DFT results

Formula, System, observed, Functional, Remark, Calculated largest energy gap near the Fermi level [eV], Total spin moment ms of the cell [μ_B]
delafossite copper gallium oxide, "Re dopant on a Ga site (Re(Ga)), Re doping level: 14.3%", "undoped CuGaO2 (R-3m): band gap = 2.55 eV (powder, optical absorption)", HSE06, doubtful, 0.959, 2